Calculated properties

Crystal	Space group	Case	Method	Atomic volume [Å³ per atom]	expt.
CuBO2	P21/c	-	DFT (PBEsol)	11.1	-
RuCoNiSi₆	P3m1	-1.5% uniaxial strain along [0001]	PET-OMat-S (machine-learned potential)	13.8	-
TiMoCo₄	F-43m	-	EAM (force field)	13.1	-
PbSbS₂Br	C2/m	-	r2SCAN+rVV10	28.2	-
FeCoSi4	R-3m	at 10 GPa	optB88-vdW	12.4	-
caesium hexafluorotitanate (Cs₂TiF₆)	P-3m1	+0.75% biaxial strain in the (0001) plane	WC	18.1	unstrained Cs2TiF6 (P-3m1): volume = 18.59 Å³/atom (295 K, diffraction)
2H-silicon carbide	-	-	DFT (PBE)	10.5	volume = 10.34 Å³/atom (diffraction)
lutetium tetraboride (LuB₄)	P4/mbm	-	DFT (LDA)	9.4	-
GaLuO₃	P6₃/mmc	-	MACE-MPA-0 (machine-learned potential)	13.0	-
rutile (titania)	-	-1% biaxial strain in the (001) plane	DFT (LDA)	9.9	unstrained TiO2 (P42/mnm): volume = 10.39 Å³/atom (300 K, diffraction)
GaAlP₂	R3m	-	MACE-MPA-0 (machine-learned potential)	20.8	-
SnGe₅Se₂Te₄	Cm	+2% uniaxial strain along [001]	PET-OMat-S (machine-learned potential)	28.2	-
Mg₆SeTe₅	Cmmm	-	DFT (LDA)	25.0	-
EuIn₂Si₂	P4mm	-1.2% uniaxial strain along [001]	PET-OMat-S (machine-learned potential)	29.1	-
CeH3O3	P63/m	-	PET-OMat-S (machine-learned potential)	10.2	-
Ca₂SbCl	P3m1	-	DFT (PBEsol)	33.1	-
SnPbO₂	Cmc2₁	+4.5% biaxial strain in the (001) plane	vdW-DF-C09	18.2	-
CdHfAs2O8	I-4m2	-0.8% biaxial strain in the (001) plane	DFT (PBEsol)	12.0	-
Pb3Sn2ZnS6	P4mm	-	PET-OMat-S (machine-learned potential)	25.3	-
LuNi₃Ga₂	P-62m	-	DFT (PBE)	14.7	-
Cd₃BiSbAs₂	P-6m2	-	DFT (r2SCAN)	34.1	-
CoPdSi₂	P2₁	+1% biaxial strain in the (001) plane	SevenNet-0 (machine-learned potential)	12.7	-
HfZrNbN3	Imm2	-	DFT (PBE)	11.6	-
As	P4/mmm	-	PBE+D3(BJ)	19.5	As (R-3m): volume = 21.53 Å³/atom (diffraction)